First-principles data

We ran r2SCAN meta-GGA on Nb2AsP in P-6m2 (remark: doubtful) and found that its intrinsic resistivity at 300 K is 27 uOhm cm.
When HfZrC2 in R-3m is calculated with GGA-PBEsol, the intrinsic resistivity at 300 K is 15 uOhm cm.
We ran GGA-PBEsol on fcc Ti (at 12 gigapascals) and found that its intrinsic resistivity at 300 K is 31 uOhm cm. Experimentally, Ti (phase not stated) at ambient pressure has a resistivity of 42 μΩ cm (273 K, bulk metal).
When hcp Re in P6_3/mmc, hexagonal ((0001) in-plane biaxial strain of +2.4%) is calculated with r2SCAN meta-GGA, the intrinsic resistivity at 300 K is 27 uOhm cm. Measurements on unstrained Re (hexagonal, P63/mmc) find a resistivity of 19.3 μΩ cm (298 K).
When NiIn2 in I4/mcm is calculated with GGA-PBEsol, the intrinsic resistivity at 300 K is 10 uOhm cm.
We ran GGA-PBEsol on hcp Hf in P63/mmc and found that its intrinsic resistivity at 300 K is 30 uOhm cm. In the lab, it shows a resistivity of 30 μΩ cm (hcp, 273 K).
We ran GGA-PBEsol on rock-salt InSe in Fm-3m and found that its intrinsic resistivity at 300 K is 38 uOhm cm.
We ran GGA-PBEsol on rock salt HfC in Fm-3m, cubic (sheared by +4.5% between the [001] and [110] axes) and found that its intrinsic resistivity at 300 K is 13 uOhm cm. As measured, unstrained HfC (rock salt, Fm-3m) has a resistivity of 45 μΩ cm.
We ran GGA-PBEsol on Hf2CuAl in P4/mmm, tetragonal (constrained to the Ti2CuAl lattice) and found that its intrinsic resistivity at 300 K is 16 uOhm cm.
We ran GGA-PBEsol on TiTaCu2 in Pmmm, orthorhombic and found that its intrinsic resistivity at 300 K is 20 uOhm cm.
When AlB2-type YB2 in P6/mmm (-0.75% biaxial strain in the (10-10) plane) is calculated with r2SCAN meta-GGA, the intrinsic resistivity at 300 K is 14 uOhm cm. As measured, unstrained YB2 (P6/mmm) has a resistivity of 39 μΩ cm (300 K).
When Nb2AlC MAX phase is calculated with r2SCAN meta-GGA, the intrinsic resistivity at 300 K is 16 uOhm cm. Measurements on Nb2AlC (P63/mmc) find a resistivity of 29.4 μΩ cm (ceramic).
We ran GGA-PBEsol on fcc Ca (remark: doubtful) and found that its intrinsic resistivity at 300 K is 9 uOhm cm. In the lab, Ca (Fm-3m) shows a resistivity of 3.43 μΩ cm (fcc, 273 K).
We ran GGA-PBEsol on ZrTa2C3 in I4/mmm, tetragonal and found that its intrinsic resistivity at 300 K is 19 uOhm cm.
When PtIn2 in Fm-3m, cubic is calculated with r2SCAN meta-GGA, the intrinsic resistivity at 300 K is 6 uOhm cm.
We ran GGA-PBEsol on AuCu3-type YIn3 ((001) plane strained biaxially by -4.5%, remaining dimensions unchanged) and found that its intrinsic resistivity at 300 K is 9 uOhm cm. Measurements on unstrained YIn3 (Pm-3m) find a resistivity of 8 μΩ cm (single crystal, 295 K, four-wire resistance).
We ran GGA-PBEsol on Ti2CN in R3m, rhombohedral (constrained to the Hf2CN lattice) and found that its intrinsic resistivity at 300 K is 29 uOhm cm.
When rock salt ZrN in Fm-3m, cubic ((001) in-plane biaxial strain of -2.25%) is calculated with GGA-PBEsol, the intrinsic resistivity at 300 K is 10 uOhm cm. In the lab, unstrained ZrN (fcc, Fm-3m) shows a resistivity of 21 μΩ cm.
When WMoCSi in P3m1, trigonal is calculated with r2SCAN meta-GGA, the intrinsic resistivity at 300 K is 23 uOhm cm.
We ran GGA-PBEsol on TaNb2C3 in P-3m1, trigonal and found that its intrinsic resistivity at 300 K is 19 uOhm cm.
When fcc Ag ((001) in-plane biaxial strain of +1.5%) is calculated with GGA-PBEsol (remark: doubtful: the k-mesh, or the interpolation on it, may be too coarse), the intrinsic resistivity at 300 K is 2 uOhm cm. As measured, unstrained Ag (fcc, Fm-3m) has a resistivity of 1.6 μΩ cm (293 K).
When rock-salt ScSb in Fm-3m is calculated with GGA-PBEsol, the intrinsic resistivity at 300 K is 15 uOhm cm.
When L12 HfIr3 ((001) in-plane biaxial strain of +2.4%) is calculated with GGA-PBEsol, the intrinsic resistivity at 300 K is 11 uOhm cm.
We ran GGA-PBEsol on Pt3Zn in Pm-3m, cubic (constrained to the Pt3Sn lattice) and found that its intrinsic resistivity at 300 K is 24 uOhm cm.
When D022 TaAl3 in I4/mmm, tetragonal is calculated with GGA-PBEsol (remark: doubtful), the intrinsic resistivity at 300 K is 24 uOhm cm. As measured, TaAl3 (I4/mmm) has a resistivity of 141.9 μΩ cm.
When HfTaN2 in P-6m2 is calculated with r2SCAN meta-GGA, the intrinsic resistivity at 300 K is 29 uOhm cm.
When AlAg in P3m1, trigonal is calculated with GGA-PBEsol, the intrinsic resistivity at 300 K is 9 uOhm cm.
We ran GGA-PBEsol on LaAl2Ge2 in P-3m1, trigonal ([0001] axis strained uniaxially by +2%) and found that its intrinsic resistivity at 300 K is 22 uOhm cm.
When gamma-CuTi-type ZrAg (at 12 gigapascals) is calculated with GGA-PBEsol, the intrinsic resistivity at 300 K is 12 uOhm cm.
We ran GGA-PBEsol on TaMo2 in P-3m1 and found that its intrinsic resistivity at 300 K is 4 uOhm cm.
When phi-AgIn2 ((001) in-plane biaxial strain of +1%) is calculated with r2SCAN meta-GGA, the intrinsic resistivity at 300 K is 14 uOhm cm.
When Zr3MoAl2N2 in P3m1, trigonal (constrained to the Ti3MoAl2N2 lattice) is calculated with GGA-PBEsol, the intrinsic resistivity at 300 K is 27 uOhm cm.